Formula  Space group  System  Theory  Result  measured
F7IrPd  Imma, No. 74  -  PBE  density 4.86 g/cm³; energy above competing phases -20 meV/atom; cohesive energy 3.50 eV/atom; states at Fermi level 0.38 per eV per atom  -
Br3Ti  Cmcm, No. 63  -  r²SCAN+U+rVV10  volume 28.6 Å³ per atom  Br3Ti (R-3): volume 28.21 Å³/atom (diffraction)
Au4N4Ti5  P-3m1, No. 164  -  r2SCAN  bulk modulus 199 GPa  -
rhombohedral FeLaO3  -  -  r2SCAN  volume 12.1 Å³ per atom  FeLaO3 (Pnma): volume 12.10 Å³/atom (50 K, diffraction)
In2K3Pt4  Imma, No. 74  -  r2SCAN  formation energy -0.34 eV per atom  -
PuNi5H6  P3m1  -  r2SCAN  formation energy -0.18 eV per atom  -
BrCl2Sb  P21/m, No. 11  -  r²SCAN+rVV10  magnetic moment 0.00 μB per atom  -
HfN2Ra  P4/nmm, No. 129  -  r2SCAN  density 9.58 g/cm³; energy above competing phases -124 meV/atom; cohesive energy 5.81 eV/atom  -
CsF10Sb3  C2/m, No. 12  -  r²SCAN+rVV10  magnetic moment 0.00 μB per atom  -
Fe3O11S2Tl2  P321, No. 150  -  r2SCAN  volume 16.5 Å³ per atom  -
NiAlO2  P63/mmc  no spin  r2SCAN  density 5.12 g/cm³; cohesive energy 5.71 eV/atom; states at Fermi level 0.19 per eV per atom  -
AlF5Mn  Cmcm, No. 63  -  r²SCAN+U+rVV10  largest atomic moment 4.18 μB; magnetisation 0.00 T; lead of parallel spins over the best other order -2 meV per magnetic atom  AlF5Mn (phase not stated): ordered moment 4.05 μB (for Mn, 1.2 K)
Gd2O4SeU  R-3m, No. 166  -  PET-OMat, harmonic (on a structure that the potential relaxed and DFT didn't)  lowest optical phonon at Γ (negative if imaginary) by a learned potential 80 cm⁻¹; highest phonon at Γ without the LO shift by a learned potential 461 cm⁻¹; lowest phonon among the waves that double the cell (negative if imaginary) by a learned potential 39 cm⁻¹; most imaginary phonon (negative, or 0 if there is none) by a learned potential 0 cm⁻¹; top of the phonon spectrum by a learned potential 488 cm⁻¹; mean phonon frequency by a learned potential 241 cm⁻¹  -
Co4HfMg  F-43m, No. 216  -  PBE  formation energy -0.23 eV per atom  -
FeO8S2Tl  P-3, No. 147  -  HSE06  calculated band gap 3.32 eV  -
Cr2TeO5  P21/m  -  r²SCAN+U  magnetic moment 0.00 μB per atom  -
ClO4Rb  I-4, No. 82  -  r²SCAN+rVV10  calculated band gap 6.55 eV  -
LiMn2F6  P42nm  -  r2SCAN  volume 11.7 Å³ per atom  -
Ac7Cl25K4  Pm, No. 6  -  HSEsol  volume 28.7 Å³ per atom  -
F6PbSi  R-3, No. 148  -  r2SCAN  density 6.06 g/cm³; energy above competing phases -54 meV/atom; cohesive energy 4.75 eV/atom  -
SrCdPb  Pnma  -  r2SCAN  calculated band gap 0.00 eV  -
FeNi2Ti  P4/mmm, No. 123  -  r2SCAN  formation energy -0.30 eV per atom  -
SbCl2F3  Cm  -  r2SCAN  volume 22.7 Å³ per atom  SbCl2F3 (P21/c): volume 22.25 Å³/atom (diffraction)
HgNa4Tl  Fmmm, No. 69  -  r2SCAN  formation energy -0.14 eV per atom  -
AgCuF6Rb  C2/c, No. 15  -  r2SCAN  formation energy -1.91 eV per atom  -
Li4Ni3Fe4O11  Cm  -  r²SCAN+U  formation energy -1.73 eV per atom  -
Ba2Zn3  Fdd2, No. 43  -  r2SCAN  magnetic moment 0.00 μB per atom  -
Ca3S5Tm2  R-3m, No. 166  -  PBE  bulk modulus 73 GPa  -
F4Mn  Cmce, No. 64  -  r²SCAN+U  energy to give off F2 2.15 eV per molecule; mass that the first step gives off as F2 14.5 %  -
KCd2BS4  I-42m  -  r²SCAN+rVV10  formation energy -0.85 eV per atom  -
Cr3Mn3Ga2C2  R-3m  -  PBE  magnetic moment 0.24 μB per atom  -
B2Mn2W  I4/m, No. 87  -  r2SCAN  density 10.50 g/cm³; cohesive energy 5.71 eV/atom; states at Fermi level 0.456 per eV per atom  -